Simulation summary

## Pt6InSi [P4/mmm, No. 123]
HSE06 hybrid DFT results
calculated E_g: 0.00 eV

## Zr3Nb2WN6 [P3m1]
AM05 results
calculated E_g: 0.00 eV

## Zr2PbGeS6Se2 [Cm, No. 8], (100) biaxial strain, ε = +1%
rVV10 results
calculated E_g: 0.62 eV

## Lu2PdPtP2 [Cm, No. 8]
GGA-PBEsol results
calculated E_g: 0.00 eV

## AlVO4 [C2/m, No. 12]
evGW0@r²SCAN results
calculated E_g: 4.85 eV

## TlPS2TeSe [P1, No. 1]
B3LYP results
calculated E_g: 1.91 eV

## ordered Mg0.8Zn0.2O [I4/m, No. 87]
HSE06 hybrid DFT results
calculated E_g: 5.17 eV

## YAgSe2 [C2/m, No. 12]
r²SCAN+D3(BJ)-ATM results
calculated E_g: 2.14 eV

## Pb3ZnS4 [P4/mmm, No. 123]
HSE06 hybrid DFT results
calculated E_g: 0.78 eV

## D022 TaAl3, (001) biaxial strain, ε = -1%
HISS+SOC results
calculated E_g: 0.00 eV
experimental value: unstrained TaAl3 (I4/mmm): band gap = 0 eV (metallic, no gap)

## ScPO4 [Cmmm, No. 65], using the ScSbO4 cell parameters
GW (G₀W₀@r²SCAN) results
calculated E_g: 1.87 eV
experimental value: unstrained ScPO4 (I41/amd): band gap = 7.2 eV

## Zr2TaIr [Cmmm, No. 65]
HSE06 hybrid DFT results
calculated E_g: 0.00 eV

## Cs3TeO4F [P-43m, No. 215]
rMS-RPBEl results
calculated E_g: 3.52 eV

## TiTaMnPt [F-43m, No. 216]
PBEsol+DMFT results
calculated E_g: 0.00 eV

## PbSbNO2 [Ima2]
GGA-PBEsol results
calculated E_g: 0.25 eV

## IrRu3 [P63/mmc, No. 194]
HSE06 hybrid DFT results
calculated E_g: 0.00 eV

## ordered Mg0.25Zn0.75S [C2/m, No. 12], using the MgCd3S4 cell parameters
TM results
calculated E_g: 1.29 eV
experimental value: Mg0.25Zn0.75S (alloy, P63mc): band gap = 3.95 eV (film, 300 K, optical transmission)

## ZrS2 [R-3m, No. 166], (0001) biaxial strain, ε = +1%
evGW@r²SCAN results
calculated E_g: 2.14 eV
experimental value: ZrS2 (P-3m1): band gap = 1.68 eV (n-type)

## Cd5STe4 [I-4], +3.38% shear strain between [001] and [110]
r2SCAN meta-GGA results
calculated E_g: 1.09 eV

## YRuGa [P-62m]
MS0 results
calculated E_g: 0.00 eV

## Cd4S2SeTe [P4mm, No. 99]
v2-sregTM results
calculated E_g: 0.00 eV

## SnPb2SiO8 [P2/m, No. 10]
PBE0 results
calculated E_g: 2.33 eV

## SrMgSe2 [R3m, No. 160], using the CaMgSe2 cell parameters
HSE12s results
calculated E_g: 2.96 eV

## SrBaSeTe [R3m]
HSE06 hybrid DFT results
calculated E_g: 2.47 eV